formula & symmetry & case & method & energy of formation [eV/atom] & measured \\
\hline
CsTeSe3 & P21/c & - & r2SCAN+rVV10 & -0.57 & - \\
MgPtGe2 & Cmcm & no spin & r2SCAN meta-GGA & -0.40 & - \\
2H-BaMnO3 & P63/mmc & - & r2SCAN+rVV10 & -2.69 & - \\
KNa3Pt2As4 & Amm2 & - & r2SCAN meta-GGA & -0.56 & - \\
MnGeO3 perovskite & - & - & r2SCAN+U & -1.92 & - \\
Gd2Y3P4 & C2/m & - & GGA-PBE & -1.48 & - \\
GdOF & I4/m & - & r2SCAN meta-GGA & -3.91 & GdOF (R-3m): formation enthalpy = -1201 kJ/mol (powder, 298 K, oxide melt drop solution calorimetry) \\
BaTe3 & P-421m & - & r2SCAN meta-GGA & -1.07 & - \\
CsLa2CuSe6 & C2/m & - & r2SCAN+rVV10 & -1.50 & - \\
CuAu7 & I4/mmm & - & r2SCAN meta-GGA & 0.04 & - \\
MoSi2-type Ti2Pd & I4/mmm & - & GGA-PBE & -0.45 & - \\
pyrite-type NiS2 & - & - & GGA-PBE & -0.25 & formation enthalpy = -125 kJ/mol \\